DFT results

| compound | symmetry | theory | mean atomic volume [Å³/atom] | experiment |
|---|---|---|---|---|
| cadmium metaborate (CdB2O4) | P63, hexagonal | HSE06 | 8.7 | - |
| Ca7ZnMn8Te8O48 | P312, trigonal | r2SCAN+U | 12.2 | - |
| NiAu2Sn6 | P-3m1 | r²SCAN | 23.5 | - |
| Ni12FeO13 | I4/m, tetragonal | r2SCAN+U | 9.2 | - |
| CaTi4Sn3O12 | I4mm, tetragonal | r²SCAN | 13.1 | - |
| Ca4Au2Se3 | P-3m1, trigonal | r²SCAN | 25.9 | - |
| Ga17Sn6SbO40 | P1, triclinic | r2SCANh | 11.8 | - |
| ScGa2AlO6 | Pna21, orthorhombic | PBE0 | 10.6 | - |
| Cs3VTe4 | Pnma, orthorhombic | r2SCAN+rVV10 | 44.0 | - |
| Hf4Hg3TlN2 | P-3m1, trigonal | r²SCAN | 17.8 | - |
| Ba39RuO40 | P4/m, tetragonal | r²SCAN | 21.1 | - |
| Na3Ti14N18 | C2/m, monoclinic | r²SCAN | 9.9 | - |
| HgW2Se2S2 | P63/mmc, hexagonal | r²SCAN | 21.5 | - |
| D019 yttrium trialuminide | P63/mmc, hexagonal | LDA | 18.7 | - |
| BaY2Sn2Se | Pmmn, orthorhombic | r2SCAN+rVV10 | 29.8 | - |
| Al3VO6 | P-1, triclinic | r2SCAN+U | 9.9 | - |
| KMo14Se4 | P4/mmm, tetragonal | r²SCAN | 18.3 | - |
| Lu6Os6Ga16Si | Fm-3m, cubic | MS2 | 16.9 | - |
| Ba8Sr8Ca7GdBiMo7O48 | P1, triclinic | r²SCAN | 14.5 | - |
| Ti11Mo5N15 | P4mm, tetragonal | GGA-PBEsol | 9.7 | - |
| strontium pyroniobate (Sr2Nb2O7) | P41212, tetragonal | r2SCAN+rVV10 | 13.7 | Sr2Nb2O7 (Cmc21): volume = 13.58 Å³/atom (diffraction) |
| KHf20HTe8 | Pm, monoclinic | r²SCAN | 27.0 | - |
| KRh2GeO6 | P21/m, monoclinic | r²SCAN | 14.6 | - |
| Rb2CdSiTe4 | I-42m, tetragonal | r²SCAN | 36.0 | - |